Simulation summary

crystal	space group	case	functional	theoretical VBM–CBM gap [eV]	expt.
Au2Cu	I4/mmm, tetragonal	(001) facet, 22.9-Å-thick slab	hybrid DFT (HSE06)	0.00	-
gallium phosphide	P4_2/mnm, tetragonal	(100) facet, 13.3-Å-thick slab	hybrid DFT (HSE06)	2.17	bulk GaP (F-43m): band gap 2.27 eV
Pd5Rh	P4/mmm, tetragonal	-	DFT (r2SCAN)	0.00	-
MgInAl	P4/nmm	-	PBEsol+SOC	0.00	-
FeInRh2	Fm-3m, cubic	(110) facet, 8.7-Å-thick slab	r2SCAN+rVV10	0.00	-
MoPt2SiGe2	Pmc21	-	DFT (r2SCAN)	0.00	-
ScTiN	Pnma	(100) surface, 5.3 Å film	DFT (r2SCAN)	0.00	-
NiSb2O6	P42/mnm	(100) surface, 9.3 Å film	hybrid DFT (HSE06)	2.61	NiSb2O6 (tetragonal trirutile, P42/mnm): band gap 3.2 eV (powder, nanostructure, UV-vis absorption)
LaLu4S12Sc3	Pm, monoclinic	-	hybrid DFT (HSE06)	2.75	-
strontium zinc oxide	Pna2_1, orthorhombic	-	DFT (r2SCAN)	2.57	SrZnO2 (Pnma): band gap 3.95 eV (nanostructure, optical absorption edge)
HfTiSSe2Te	Pm	-	vdW-DF-C09	0.00	-
MoNiPdPt	P4mm, tetragonal	(110) facet, 7.7-Å-thick slab	hybrid DFT (HSE06)	0.00	-
TaVB3	Cmcm	(001) surface, 6.1 Å film	DFT-PBEsol	0.00	-
Ba2In4IrPd	Amm2, orthorhombic	(010) facet, 11.3-Å-thick slab	DFT (LDA)	0.00	-
Cu2Pd2Sn	C2/m, monoclinic	-	SOGGA	0.00	-
AuPdSbSn	P3m1, trigonal	(11-20) facet, 4.2-Å-thick slab	DFT-PBEsol	0.00	-